According to DFT (PBEsol), Hg6SSe5 [R3] has a volume of 28.2 Å³ per atom.

According to optB88-vdW, SnGe3 [P-4m2] (biaxially strained by -1% in the (100) plane) has a volume of 26.9 Å³ per atom.

According to DFT (LDA), In3N2Sb [I-4m2] has a volume of 20.2 Å³ per atom.

At the SevenNet-l3i5+D3(BJ) (machine-learned potential) level, Al5P2As3 [R3m] shows a volume of 21.6 Å³ per atom.

According to DFT (PBEsol), Be2KBO3F2 [R-3c] (-1.2% strain applied along the [0001] axis) has a volume of 11.7 Å³ per atom. In experiments on unstrained Be2KBO3F2 (R-3c), the volume is 11.77 Å³/atom (298 K, diffraction).

At the DFT (LDA) level, B3PAsSb [P3m1] shows a volume of 14.0 Å³ per atom.

According to GFN1-xTB (tight binding), diamond cubic Si [Fd-3m] has a volume of 22.0 Å³ per atom. As measured, Si (Fd-3m) has a volume of 20.02 Å³/atom (298 K, diffraction).

According to MACE-MPA-0 (machine-learned potential), MgZnO2 [Pm] has a volume of 12.3 Å³ per atom.

At the PET-MAD-S 1.6 (machine-learned potential) level, Zn3CdS3Se [Cm] shows a volume of 21.8 Å³ per atom.

According to DFT (LDA), Ti [Im-3m] has a volume of 15.8 Å³ per atom. In the lab, it shows a volume of 17.68 Å³/atom (298 K, diffraction).

At the SevenNet-0 (machine-learned potential) level, TiRuO4 [P-421m] (-0.5% uniaxial strain along [001]) shows a volume of 10.9 Å³ per atom.

At the PBE+D3(BJ) level, SbTaCl8 [P2] shows a volume of 28.9 Å³ per atom.

According to WC, Sn8AuCu [C222] has a volume of 24.6 Å³ per atom.

According to PBE+U, FeAg3K2O4 [Ibam] has a volume of 18.9 Å³ per atom.

According to PET-MAD-S 1.6+D3(BJ) (machine-learned potential), half-Heusler PtTiGe [F-43m] has a volume of 17.3 Å³ per atom.

According to DFT (PBE), Ge3Si3N8 [P-6] has a volume of 11.7 Å³ per atom.

According to DFT (PBEsol), Ti2NbTaSi4 [Pmmm] (at a pressure of 2.5 GPa) has a volume of 14.6 Å³ per atom.

According to DFT (PBE), Sn6Ni6Er [P6/mmm] has a volume of 16.9 Å³ per atom.

At the DFT (PBEsol) level, BaSrZr2O6 [P4/mmm] shows a volume of 14.4 Å³ per atom.

At the PET-OMat-S (machine-learned potential) level, CoPd [P-3m1] (remark: not the ground state) shows a volume of 13.3 Å³ per atom.

At the DFT (PBEsol) level, CoPdLa2Si4 [Amm2] shows a volume of 18.4 Å³ per atom.

According to DFT (LDA), CrSBr [Pmmn] has a volume of 20.9 Å³ per atom.

At the DFT (PBEsol) level, L10 FeNi [P4/mmm] shows a volume of 10.8 Å³ per atom. When it is measured, the volume is 11.49 Å³/atom (diffraction).

According to DFT (PBE), PtRu2GaAl2 [Cmmm] (at 7.5 GPa) has a volume of 13.5 Å³ per atom.

At the DFT (PBE) level, SmNi2Zn2 [P4/nmm] shows a volume of 16.5 Å³ per atom.

According to DFT (PBE), ZrHf3N4 [Pm-3m] has a volume of 11.8 Å³ per atom.

At the PET-OMAD-S (machine-learned potential) level, SrCu2O2 [I41/amd] shows a volume of 14.2 Å³ per atom.

At the SevenNet-0 (machine-learned potential) level, NaCl-type KI shows a volume of 46.7 Å³ per atom. Experiment gives KI (Fm-3m) a volume of 43.78 Å³/atom (diffraction).

According to SevenNet-0 (machine-learned potential), Zn3BN3 [P4/mmm] has a volume of 10.5 Å³ per atom.

According to CHGNet 0.3.0 (machine-learned potential), ZnMnOTe [P3m1] (biaxially strained by +1% in the (0001) plane) has a volume of 20.8 Å³ per atom.

According to DFT (PBEsol), MoSi7C8 [R3m] (+0.5% strain applied along the [0001] axis) has a volume of 10.7 Å³ per atom.

At the DFT (r2SCAN) level, Hf2ZrSr3O9 [P4/mmm] (biaxially strained by -2.25% in the (110) plane) shows a volume of 13.6 Å³ per atom.